Simulation summary

## Al4CrO5(OH)5 (Pnma)
r²SCAN+rVV10 results
average volume per atom: 7.5 Å3/atom

## sodium indium hydride (Na4In2H) (Cmmm)
r²SCAN+rVV10, for the best-conducting or the mean polarisation results
remark: above a zero of ε1 at 0.61 eV that is too damped to count
lowest plasmon energy ħω_p (highest-conductivity or averaged polarization): 9.83 eV

## Na2Zn3SnAs4 (Cm)
r2SCAN results
average volume per atom: 22.5 Å3/atom

## strontium zinc tin selenide (SrZnSnSe4) (Ama2)
r²SCAN+rVV10 results
E_f: -1.10 eV/atom

## ZnBeP2Se6 (R3)
r²SCAN+rVV10 results
remark: or more
largest principal effective mass of holes: 50 m_0

## rubidium copper mercury phosphide (RbCu4HgP2) (I4/mmm)
r2SCAN results
maximum zone-center phonon frequency without the nonanalytic correction: 435 cm^-1
lowest optical phonon frequency: -52 cm^-1

## lead aluminum oxide (Pb2Al2O5) (C2/c)
HSE06 results
calculated Eg: 4.07 eV

## CuTaCl6 (R3)
HSE06 results
calculated minimum direct energy gap: 1.93 eV

## thallium copper thorium telluride (TlCuThTe3) (Cmcm), gap: HSE06, wavelength: 589, thickness: 500
an independent-particle absorption spectrum (r²SCAN+rVV10, shifted to HSE06's gap) results
calculated absorption onset relative to the band gap: 0.31 eV
n(589 nm): 3.75
refractive-index anisotropy at 589 nm: 0.303

## Na5AgSb2S6 (Pm)
r2SCAN results
magnetic moment per atom: 0.00 μB per atom

## rubidium hafnium iodide (Rb2HfI6) (P2_1/c)
r²SCAN+rVV10, averaged at 300 K results
direction-averaged hole mass: 1.80 m_0

## potassium platinum telluride (K2PtTe) (Cmcm)
r²SCAN, of the electrons alone, at long wavelengths results
birefringence Δn: 2.289
optical refractive index: 3.172

## ZrRh (Cmcm)
phonons alone in PBEsol, at 300 K results
electron mean free path at 300 K: 9.0 nm

## TlAg(CN)2 (P4/mmm)
r2SCAN results
remark: without LO-TO splitting
top zone-centre optical mode: 2186 cm^-1

## K2TeO3 (potassium tellurite) (P-3)
r²SCAN+rVV10 results
magnetic moment per atom: 0.00 μB per atom

## potassium lithium bismuth iodide (KLi4Bi2I) (P4/mmm)
HSE06 results
calculated minimum direct energy gap: 0.57 eV

## NaNbF6 (sodium hexafluoroniobate) (Fm-3m)
r²SCAN+rVV10 results
E_f: -3.36 eV/atom

## CuScTe2 (P63mc)
derived from a calculation of effective masses (r²SCAN on HSE06's structure, without spin-orbit coupling) results
n-type Nv*K*: 8.9

## Ac2GeTe7 (Cmm2)
vdW-DF3-opt2 results
density ρ: 7.15 g/cm³
density of states at the Fermi energy: 0.31 per eV per atom

## intermetallic LiNi4Sn5 (P-6m2)
r2SCAN results
density ρ: 7.76 g/cm³
energy above the convex hull of competing phases: 20 meV/atom
cohesive energy: 3.86 eV/atom
density of states at the Fermi energy: 0.38 per eV per atom

## BaZnB2O5 (C2)
HSE06 results
calculated Eg: 5.54 eV

## NaNbO3 (sodium niobate) (Pmc2_1)
r²SCAN+rVV10 results
average volume per atom: 11.7 Å3/atom
experimental value: volume = 12.28 Å³/atom (diffraction)

## Tl2Hg3SeS3 (Cc)
r²SCAN+rVV10 results
remark: without LO-TO splitting
top zone-centre optical mode: 342 cm^-1

## Sr2ZrTiO6 (P21/c)
r2SCAN results
average volume per atom: 12.9 Å3/atom

## Hf2SbN2 (P-3m1), wavelength: 633, thickness: 10
r²SCAN, from the optical spectrum results
free-carrier plasma energy: 4.12 eV

## SrPtSb-type BaPtAs
r2SCAN results
lowest principal resistivity ρ_min at 300 K (phonon scattering only): 37.58 μΩ·cm
ρ_max/ρ_min over crystal directions: 15.77
r2SCAN electron-phonon resistivity at 77 K in the Ziman approximation: 11.92 μΩ·cm
temperature coefficient of the phonon-limited resistivity at 300 K in r2SCAN: 0.34 % per K
τ_Drude (300 K, r2SCAN): 4.6 fs
unscreened plasma frequency ωp from the r²SCAN functional: 4.41 eV

## Ca2C6Te (P-3m1), wavelength: 633, thickness: 10
PBE results
CIELAB b*: 20
C*ab: 30
total solar absorptance of a smooth, flat surface: 54 %
visible light transmittance of a 10 nm thick film: 80 %
bandwidth of hyperbolic dispersion: 0.54 eV

## magnesium mercury zinc sulfide (MgHg2ZnS4) (I-42m)
HSE06 results
calculated minimum direct energy gap: 1.82 eV

## Zr4C2S3 (R3m)
r2SCAN results
average volume per atom: 17.4 Å3/atom

## lead fluoride (PbF3) (R-3)
r2SCAN results
average volume per atom: 18.2 Å3/atom

## intermetallic SrNiPt2Al2 (Cmmm)
PBE results
E_f: -0.85 eV/atom

## NaSiC2 (P-3m1), gap: HSE06, wavelength: 589, thickness: 500
r²SCAN with independent particles and HSE06's gap, where absorption reaches 1 per μm results
E(α = 1 μm⁻¹): 1.94 eV